formula & space group & system & method & remark & computed smallest valence-to-conduction band gap at the same k-point [eV] & measured \\
\hline
tetragonal ScAlN$_2$ & P4/mmm & (110) surface plane, 6.5 Å film & rev-vdW-DF2 & - & 1.154 & - \\
Ga5P2As3 & R3m & (11-20) surface, 8.0 Å film & r²SCAN & - & 1.791 & bulk GaAs0.6P0.4 (alloy, F-43m): band gap = 1.91 eV (300 K) \\
CuPt-ordered GaAlAs$_2$ & - & - & HSE06@PBE & - & 1.559 & - \\
r-BN & R3m & - & r2SCAN+rVV10 & - & 5.346 & BN (hexagonal layered, P63/mmc): smallest direct gap = 6.36 eV (film, 300 K, photocurrent excitation spectroscopy) \\
rhombohedral KYS$_2$ & R$\bar{3}$m & (11$\bar{2}$0) surface plane, 8.1 Å film & HSE06@PBE & - & 3.681 & - \\
orthorhombic In$_3$AsSb$_2$ & Imm2 & (010) surface plane, 6.8 Å film & GGA-PBE & - & 0.643 & - \\
rhombohedral Ga$_2$TeSe & R3m & - & PBE0@PBE & doubtful: the step to a band edge, which was taken from another method's bands, may not hold here & 1.081 & GaTe0.5Se0.5 (alloy, monoclinic, C2/m): band gap = 1.8 eV (nanostructure, photoluminescence) \\
SnPtS2Se2 & C2/m & sheet, 1 layer & HSE06@PBE & - & 1.778 & - \\
Ba2YNbO6 & Fm-3m & (110) surface, 8.9 Å film & PW91 & - & 2.435 & bulk Ba2YNbO6 (Fm-3m): band gap = 3.8 eV (powder, diffuse reflectance) \\
MgZnAsCl & P3m1 & sheet, 1 layer & PBE+D3(BJ) & doubtful: the gap is so narrow that the bands may be crossed or inverted & 0.096 & - \\
baddeleyite-type TaNO & - & (001) surface plane, 7.7 Å film & PBE0@PBE & - & 3.874 & bulk TaNO (P21/c): smallest direct gap = 2.67 eV (powder, optical) \\
monoclinic HZO & P2$_1$/m & (010) surface plane, 7.2 Å film & PBE0@PBE & - & 6.239 & - \\
Bi2Sb2Se3Te3 & Cm & - & HSE06@PBE & - & 1.104 & - \\
monoclinic CdBiS$_2$Br & C2/m & - & r²SCAN & - & 2.092 & - \\
wurtzite aluminum arsenide & - & (11$\bar{2}$0) surface plane, 4.0 Å film & HSE & - & 2.856 & bulk AlAs (phase not stated): smallest direct gap = 3.13 eV (4 K) \\
CaMg2Bi2 & P-3m1 & (11-20) surface, 9.6 Å film & r²SCAN & - & 1.031 & - \\
cubic indium(III) nitride & - & (110) surface plane, 14.1 Å film & HSE & - & 0.912 & bulk InN (zincblende, F-43m): band gap = 0.61 eV (direct) \\
1T-hafnium diselenide & P$\bar{3}$m1 & 2D sheet, 4 layers & HSE06@PBE & - & 2.326 & bulk HfSe2 (1T, P-3m1): smallest direct gap = 2.02 eV (reflectivity) \\
monoclinic Ba$_2$LaNbO$_6$ & C2/m & (010) surface plane, 9.1 Å film & GGA-PBE & - & 2.276 & - \\
tetragonal lanthanum oxychloride & P4/nmm & (100) surface plane, 12.4 Å film & HSE06+D3(BJ)-ATM & - & 5.596 & - \\
trigonal Zn$_4$S$_3$Se & P3m1 & - & HSE06@PBE & - & 2.928 & - \\
WSTe & P63mc & sheet, 1 layer & PBE+D3(BJ) & - & 1.674 & - \\
AlBN2 & - & (11-20) film, about 8 Å thick ({110} on the underlying cubic axes), with Sc for the outermost Al & PBEsol0 & - & 3.300 & - \\
wurtzite cadmium(II) sulfide & P6$_3$mc & (10$\bar{1}$0) surface plane, 3.6 Å film & HSE06@PBE & - & 2.919 & bulk CdS (P63mc): band gap = 2.45 eV (298 K) \\